According to HSE06, GeHf2N in P63/mmc (+2.4% (0001) biaxial strain, out-of-plane dimension fixed) has a lowest ω_opt(Γ) (< 0 if imaginary) of 60.60 1/cm.

At the PBEsol level, Ir5Pt in P4/mmm shows a cell volume per atom of 14.2 Å^3/atom.

According to HSE06, AlGeNi in F-43m (pressurized to 8 GPa) has a calculated band gap Eg of 0.00 eV.

At the BEEF-vdW level, CsHKSb in P3m1 shows a lowest ω_opt(Γ) (< 0 if imaginary) of 24.95 1/cm.

According to PET-OMat-S (machine-learned potential), As3In4N in R3m ((0001)-plane biaxial strain: -1.6%) has a lowest ω_opt(Γ) (< 0 if imaginary) of 32.78 1/cm.

According to PBEsol, AlFe6Ge in P4/mmm has a second-order elastic constant C13 of 176.0 GPa, a second-order elastic constant C33 of 249.5 GPa, a second-order elastic constant C44 of 135.9 GPa, a largest local spin magnetic moment μ_spin of 2.317 μB, a Poisson's ratio νH in the Hill approximation of 0.325 and an aggregate compressional wave velocity VP of 6.276 km s⁻¹.

At the PBEsol+SOC level, CoIr3 in P4/mmm shows a magnetic moment of 0.00 μB/atom.

According to LDA, Al2Ga2NP2Sb in Pmm2 has an average DOS within approximately ±0.2 eV of the Fermi level of 0.089 states/eV per atom.

According to PET-OMAD-S (machine-learned potential), AlCaCu2Ga in I-4m2 has a cell volume per atom of 17.2 Å^3/atom.

At the MACE-MPA-0 (machine-learned potential) level, AgAlGeS3Se in P1 shows a formation energy per atom of -0.54 eV per atom.

At the r2SCAN level, HgZn3STe3 in R3m (remark: without LO-TO splitting) shows an ω_max(Γ) of 303 1/cm.

At the SCAN level, AuTa in P4/mmm shows a calculated band gap Eg of 0.00 eV.

According to LDA, AsB2Ga2Sb3 in R3m has an average DOS within approximately ±0.2 eV of the Fermi level of 0.067 states/eV per atom.

According to PBEsol, HfNScSn in P63mc (remark: without LO-TO splitting) has an ω_max(Γ) of 516 1/cm.

At the r2SCAN level, As2Ba in C2/c (remark: doubtful) shows a lowest ω_opt(Γ) (< 0 if imaginary) of 25.87 1/cm.

According to AM05, H4KPt2Rb3 in P-4m2 (uniaxial strain ε = -0.8% along [100]) has a cell volume per atom of 26.4 Å^3/atom.

According to LDA, Mg2ZnN2 in I4/mmm (-3.6% biaxial strain in the (100) plane) has an elastic strain energy of 36.83 meV atom⁻¹ and an average in-plane stress (tensile positive) of -15.05 GPa.

According to PBEsol, L12 CdPt3 (+1.6% (001) biaxial strain, out-of-plane dimension fixed) has an average DOS within approximately ±0.2 eV of the Fermi level of 0.940 states/eV per atom, a mean magnitude of the group velocity on the Fermi surface of 4.226 10⁵ m/s, an elastic strain energy of 11.43 meV atom⁻¹ and an average in-plane stress (tensile positive) of 6.886 GPa.

According to optPBE-vdW, GaNSr2Ti in P4/mmm has a magnetic moment of 0.21 μB/atom.

Experimentally, TlInTe2 (I4/mcm) has a thermal conductivity of 0.5 W/(m K) (295 K). At the PBEsol level, tetragonal thallium indium ditelluride shows a lowest ω_opt(Γ) (< 0 if imaginary) of 23.59 1/cm, an isotropic average of the lattice thermal conductivity tensor at 300 K of 0.480 W/m-K, a 300 K lattice thermal conductivity (LTC) transverse to the c axis of 0.281 W/m-K, a lattice thermal conductivity κL along c at 300 K of 0.879 W/m-K and a Tr(κL)/3 at 300 K with zero isotopic mass variance of 0.482 W/m-K.

According to r2SCAN, Cd2Mg2SeTe3 in P3m1 (+4.5% shear strain between [1-100] and [11-20]) has a lowest ω_opt(Γ) (< 0 if imaginary) of 24.20 1/cm, an orientationally averaged electronic relative permittivity εr,∞ of 5.874 and a polarization-averaged long-wavelength refractive index of 2.424.

According to r2SCAN-L, BBaBrO3Pb in P3 ((0001)-plane biaxial strain: +1.2%) has a cell volume per atom of 23.1 Å^3/atom.

According to HSE06, PdTiZr in P4/nmm (remark: without LO-TO splitting) has an ω_max(Γ) of 300 1/cm.

At the LDA level, Ag4Au2TaNbS8 in P-4m2 (-2% biaxial strain in the (001) plane) shows a calculated minimum direct energy gap of 1.321 eV.